Simulation summary

## Ga$_{4}$SbAs$_{3}$ [P-43m, #215]
GGA-PBE results
remark: doubtful
shear modulus (Hill average): 28.47 GPa
Young's modulus (Hill average): 72.83 GPa
elastic constant C11: 83.07 GPa
elastic constant C12: 40.81 GPa
elastic constant C44: 34.76 GPa
Poisson's ratio (Hill average): 0.279

## open-framework elemental silicon (Si24)
AM05 results
shear modulus (Hill average): 47.45 GPa
Young's modulus (Hill average): 119.2 GPa
Poisson's ratio (Hill average): 0.256
Vickers hardness (empirical estimate): 7.165 GPa
longitudinal speed of sound in a polycrystal: 8.226 km/s
experiment: Si (Fd-3m): shear modulus = 66.2 GPa, Young's modulus = 160 GPa (300 K, nominal value), microindentation hardness = 1150 kgf/mm², longitudinal speed of sound = 9.04 km/s; Si (diamond cubic, Fd-3m): Poisson's ratio = 0.28 (300 K, (100) orientation)

## AlGaN$_{2}$ [P4/mmm, #123], using the ScAlN$_{2}$ cell parameters
PET-OMat-S (machine-learned potential) results
shear modulus (Hill average): 99.84 GPa
Young's modulus (Hill average): 238.7 GPa
elastic constant C11: 351.6 GPa
elastic constant C12: -65.89 GPa
elastic constant C13: 108.6 GPa
elastic constant C33: 169.0 GPa

## Bi$_{4}$Se$_{3}$ [R-3m, #166]
PET-OMAD-S (machine-learned potential) results
shear modulus (Hill average): 16.77 GPa
Young's modulus (Hill average): 44.20 GPa
elastic constant C11: 66.20 GPa
elastic constant C12: 29.45 GPa
elastic constant C13: 32.46 GPa
elastic constant C33: 47.32 GPa

## CsGeClI$_{2}$ [P4/mmm, #123]
PET-MAD-S 1.6 (machine-learned potential) results
shear modulus (Hill average): 12.33 GPa
Young's modulus (Hill average): 31.04 GPa
elastic constant C11: 46.12 GPa
elastic constant C12: 3.85 GPa
elastic constant C13: 11.12 GPa
elastic constant C33: 49.69 GPa

## NiAu$_{2}$Fe [P4/mmm, #123]
PET-OMat-S (machine-learned potential) results
remark: not the ground state
shear modulus (Hill average): 35.30 GPa
Young's modulus (Hill average): 98.13 GPa
elastic constant C11: 195.6 GPa
elastic constant C12: 111.5 GPa
elastic constant C13: 140.7 GPa
elastic constant C33: 159.4 GPa

## BiKO$_{2}$ [R-3m, #166]
SevenNet-0 (machine-learned potential) results
shear modulus (Hill average): 31.01 GPa
Young's modulus (Hill average): 78.80 GPa
elastic constant C11: 112.8 GPa
elastic constant C12: 35.65 GPa
elastic constant C13: 31.74 GPa
elastic constant C33: 93.81 GPa

## zinc-blende GaAs [F-43m]
LDA results
shear modulus (Hill average): 45.78 GPa
Young's modulus (Hill average): 114.0 GPa
elastic constant C11: 116.9 GPa
elastic constant C12: 53.61 GPa
elastic constant C44: 58.61 GPa
experiment: shear modulus = 46.6 GPa, Young's modulus = 119 GPa (single crystal), C11 = 118.1 GPa, C12 = 53.2 GPa (zincblende, single crystal, pure), C44 = 59.4 GPa (at room temperature, on a single crystal)

## TaWZr$_{2}$Si$_{4}$ [Pm, #6]
SevenNet-0 (machine-learned potential) results
shear modulus (Hill average): 51.69 GPa
Young's modulus (Hill average): 140.5 GPa
Poisson's ratio (Hill average): 0.359
longitudinal speed of sound in a polycrystal: 5.272 km/s
transverse speed of sound in a polycrystal: 2.474 km/s
elastic Debye temperature: 327.6 K

## SnGeSSe$_{3}$ [Pm, #6]
PET-MAD-S 1.6+D3(BJ) (machine-learned potential) results
shear modulus (Hill average): 17.72 GPa
Young's modulus (Hill average): 46.13 GPa

## wurtzite indium monoarsenide [P6$_{3}$mc, #186]
GGA-PBEsol results
remark: doubtful
shear modulus (Hill average): 24.01 GPa
Young's modulus (Hill average): 62.95 GPa
elastic constant C11: 89.22 GPa
elastic constant C12: 44.92 GPa
elastic constant C13: 30.62 GPa
elastic constant C33: 108.6 GPa
experiment: InAs (F-43m): shear modulus = 28 GPa, Young's modulus = 74 GPa

## MoHfCN [P-6, #174]
MACE-MPA-0 (machine-learned potential) results
shear modulus (Hill average): 59.60 GPa
Young's modulus (Hill average): 165.2 GPa
elastic constant C11: 308.6 GPa
elastic constant C12: 243.7 GPa
elastic constant C13: 154.6 GPa
elastic constant C33: 444.8 GPa

## MgTe [Fm-3m]
GGA-PBEsol results
shear modulus (Hill average): 33.34 GPa
Young's modulus (Hill average): 81.96 GPa
elastic constant C11: 101.1 GPa
elastic constant C12: 25.14 GPa
elastic constant C44: 30.56 GPa

## Hg$_{2}$SSe [P-4m2, #115]
CHGNet 0.3.0 (machine-learned potential) results
shear modulus (Hill average): 5.90 GPa
Young's modulus (Hill average): 16.96 GPa
elastic constant C11: 52.85 GPa
elastic constant C12: 38.01 GPa
elastic constant C13: 42.51 GPa
elastic constant C33: 48.80 GPa

## Ta$_{3}$W [P4/mmm, #123]
PET-OMat-S (machine-learned potential) results
shear modulus (Hill average): 40.29 GPa
Young's modulus (Hill average): 113.5 GPa
elastic constant C11: 259.6 GPa
elastic constant C12: 184.8 GPa
elastic constant C13: 176.0 GPa
elastic constant C33: 267.6 GPa

## CoMgO$_{2}$ [Pmc2$_{1}$, #26]
PET-OMat-S (machine-learned potential) results
remark: not the ground state
shear modulus (Hill average): 36.67 GPa
Young's modulus (Hill average): 99.89 GPa

## PbLiH$_{3}$ [Pm-3m, #221], using the LiBaH$_{3}$ cell parameters
PET-MAD-S 1.6 (machine-learned potential) results
shear modulus (Hill average): 18.34 GPa
Young's modulus (Hill average): 43.48 GPa
elastic constant C11: 52.99 GPa
elastic constant C12: 8.05 GPa
elastic constant C44: 16.01 GPa
Poisson's ratio (Hill average): 0.185

## BaH2 [Pnma]
r²SCAN results
shear modulus (Hill average): 18.24 GPa
Young's modulus (Hill average): 45.86 GPa
Poisson's ratio (Hill average): 0.257
longitudinal speed of sound in a polycrystal: 3.652 km/s
transverse speed of sound in a polycrystal: 2.087 km/s

## TiTeO$_{4}$ [Cmmm, #65]
SevenNet-l3i5 (machine-learned potential) results
shear modulus (Hill average): 77.25 GPa
Young's modulus (Hill average): 199.4 GPa
Poisson's ratio (Hill average): 0.291
longitudinal speed of sound in a polycrystal: 6.994 km/s
transverse speed of sound in a polycrystal: 3.800 km/s
elastic Debye temperature: 545.5 K

## LiSbS2 [R-3m]
PET-OMAD-S (machine-learned potential) results
shear modulus (Hill average): 22.64 GPa
Young's modulus (Hill average): 57.67 GPa
elastic constant C11: 86.26 GPa
elastic constant C12: 29.32 GPa
elastic constant C13: 25.47 GPa
elastic constant C33: 57.79 GPa

## Al$_{2}$PAs [P-4m2, #115], using the Ga$_{2}$PAs cell parameters
GFN1-xTB (tight binding) results
shear modulus (Hill average): 29.84 GPa
Young's modulus (Hill average): 73.57 GPa
elastic constant C11: 91.12 GPa
elastic constant C12: 15.61 GPa
elastic constant C13: 31.19 GPa
elastic constant C33: 74.56 GPa

## NaSb3O9 [P6/mmm]
PET-OMAD-S (machine-learned potential) results
shear modulus (Hill average): 61.36 GPa
Young's modulus (Hill average): 160.1 GPa
elastic constant C11: 275.4 GPa
elastic constant C12: 99.49 GPa
elastic constant C13: 28.09 GPa
elastic constant C33: 365.9 GPa

## Ni$_{3}$Fe$_{2}$Mn [P4/mmm, #123]
MACE-MPA-0 (machine-learned potential) results
shear modulus (Hill average): 79.82 GPa
Young's modulus (Hill average): 201.9 GPa
elastic constant C11: 247.2 GPa
elastic constant C12: 34.86 GPa
elastic constant C13: 123.0 GPa
elastic constant C33: 266.0 GPa

## ScVAlAs [Pm]
PET-OMat-S (machine-learned potential) results
shear modulus (Hill average): 46.47 GPa
Young's modulus (Hill average): 120.2 GPa